Si₂N₂O (Cmc2₁) (uniaxially strained by -1.2% along [100]) was studied in LDA, where its effective mass of electrons equals 0.48 m0.
lead zirconium titanium oxide (Pb₃ZrTi₂O₉) (P4mm) (uniaxially strained by -0.5% along [001]) was studied in LDA, where its effective mass of electrons equals 0.77 m0.
cesium selenide (Cs₂Se₃) (Cmc2₁) (lattice fixed to that of Cs₂Te₃) was studied in PBEsol, where its effective mass of electrons equals 0.59 m0.
α-Ga₂O₃ (R-3c) was studied in PBEsol, where its effective mass of electrons equals 0.23 m0. As measured, Ga2O3 (alpha (corundum, rhombohedral), R-3c) has an electron mass of 0.297 m_e (film, in the basal plane, infrared ellipsometry).
ordered Bi₂S₁.₅Te₁.₅ (R3m) (uniaxially strained by -2% along [1-100]) was studied in PBE+D3(BJ) (remark: doubtful), where its effective mass of electrons equals 0.21 m0.
ordered Zr₀.₂₅Ti₀.₇₅O₂ (C222) (uniaxially strained by -1.5% along [001]) was studied in LDA, where its effective mass of electrons equals 0.61 m0.
Within LDA, CSi₂O₆ (C222) is found to have an effective mass of electrons of 0.55 m0.
Within LDA, sodium platinum oxide (Na₂PtO₂) (Immm) (-2.4% (001) biaxial strain) is found to have an effective mass of electrons of 0.82 m0.